Sn3Ge3Si2 (P3m1) / DFT-HSE06 / electronic DOS in a window of about ±0.2 eV centered on the Fermi energy: 0.022 states/eV per atom
Heusler Co2MnGa (Fm-3m), -0.8% uniaxial strain along [110] / MACE-MPA-0 (machine-learned potential) / lowest Γ-point phonon frequency excluding acoustic modes (imaginary reported as negative): 205.6 1/cm
CoNi2Ga3 (P4/mmm), under 2 GPa / SevenNet-0 (machine-learned potential) (remark: without LO-TO splitting) / highest phonon wavenumber at q = 0 (without LO–TO splitting): 227 1/cm
ScTeH (P-6m2) / DFT-HSE06 (remark: doubtful) / electron effective mass m*: 0.33 m_0
NaRb2TlF6 (R-3), -2.25% (0001) biaxial strain, out-of-plane dimension fixed / DFT-PBEsol / ε(0): 9.2
FeCuZn6 (P4/mmm) / DFT (LDA) (remark: not the ground state) / net magnetic moment μ: 0.21 μB per atom
LaAuO3 (Ama2) / revPBE0 / average volume per atom: 15.3 Å³/atom; vs measured: LaAuO3 (Pbcm): volume 15.02 Å³/atom (diffraction)
SnGe3C2 (Cm), under 4 GPa / mBEEF (remark: doubtful) / electronic DOS in a window of about ±0.2 eV centered on the Fermi energy: 0.270 states/eV per atom